Simulation summary

crystal; method; formation enthalpy [eV per atom]; lab value
CsCl-type HfPt; r2SCAN; -1.0; HfPt (Cmcm): formation enthalpy = -226 kJ/mol (experimental value quoted from Gachon et al.)